First-principles data

InGaS2 (R3m) / GW (G₀W₀@PBE) / theoretical smallest direct gap: 1.861 eV
PbCdSeTe (R3m), -1% biaxial strain in the (0001) plane / r2SCAN / theoretical smallest direct gap: 1.222 eV
ordered Ge0.5Si0.5C (R3m), cell parameters taken from SnSiC2 / optB88-vdW / theoretical smallest direct gap: 2.342 eV
Cd3 Hg1 Se7 Zn3 (R3m) / PBE+D3(BJ) / theoretical smallest direct gap: 0.152 eV
Ge2 N8 Si3 Sn1 (C2) / LDA / theoretical smallest direct gap: 2.511 eV
zinc-blende SnC (F-43m) / r2SCAN / theoretical smallest direct gap: 1.045 eV
O6 Sb2 W1 (Aea2), ε_biax = -3% in the (001) plane / PBEsol (remark: doubtful: the k-points may have missed a band edge, or a crossing of bands) / theoretical smallest direct gap: 1.212 eV; vs experiment: O6 Sb2 W1 (P-1): band gap = 2.38 eV (nanostructure, UV-vis absorption edge of a suspension)
ordered Ga0.5Al0.5N (I4_1/amd) / revPBE / theoretical smallest direct gap: 2.065 eV
ordered Na0.75Li0.25S (P-6m2), -3% axial strain in the [0001] direction / HSE06@PBE / theoretical smallest direct gap: 2.372 eV
Ba1 O6 Sr1 Zr2 (I-42m) / PBE+U / theoretical smallest direct gap: 3.531 eV
HfSSe (P3m1), -1.5% biaxial strain in the (0001) plane / PBE0 / theoretical smallest direct gap: 2.902 eV
Bi1 In1 S2 (P3m1) / LAK / theoretical smallest direct gap: 1.932 eV
ordered In0.6Al0.4Sb (I-4m2) / AM05 / theoretical smallest direct gap: 0.356 eV
Pt1 S4 Sn1 (P3m1) / HSE06@PBE / theoretical smallest direct gap: 2.109 eV
ordered In0.5Al0.5N (P3m1) / HSE06@PBE / theoretical smallest direct gap: 2.059 eV; vs experiment: In0.5Al0.5N (alloy, wurtzite, P63mc): optical gap = 2.56 eV (film, sputtered on sapphire, degenerate n-type 10^20-10^21 cm-3, Burstein-Moss shifted)
LuNbO4 (P-4m2) / PBE / theoretical smallest direct gap: 2.017 eV